Computed values

In experiments on Mn2Zr (P63/mmc), the formation enthalpy is -74.1 kJ/mol (powder, high-temperature direct synthesis calorimetry). Calculations on Mn2Zr (P63/mmc) with r2SCAN yield a formation energy of -0.17 eV/atom. With r2SCAN, we obtain for Ag3BiO4 (P-43n) a formation energy of -0.42 eV/atom.